Simulation summary

According to DFT (LDA), Al1 Cu6 Ir1 in R-3m (-3% biaxial (0001) strain at constant perpendicular cell length) has a DOS near EF (about ±0.2 eV) of 0.474 states/eV per atom, an E(ε) − E(0) of 33.80 meV atom⁻¹ and a ⟨σ∥⟩ (tension positive) of -16.25 GPa.
Experimentally, unstrained InSb (F-43m) has a highest zone-centre phonon of 184.8 cm⁻¹. According to DFT (LDA), wurtzite InSb in P63mc (-1.5% biaxial strain in the (0001) plane, other dimensions held) (remark: without LO-TO splitting) has a highest phonon wavenumber at q = 0 (without LO–TO splitting) of 193 cm⁻¹.
At the DFT-r2SCAN level, Au3 Pd1 in I4/mmm (uniaxially strained by -0.75% along [001]) shows a volume per atom of 17 Å3/atom.
According to PBE+D3(BJ), Mo1 S2 Se6 W3 in P3m1 (-3% axial strain along [1-100] at fixed cross-section) has a mean distance to the closest neighbouring atom of 2.471 angstrom, a d_min(W–first shell) of 2.396 angstrom and a longest W bond length in the first coordination shell of 2.535 angstrom.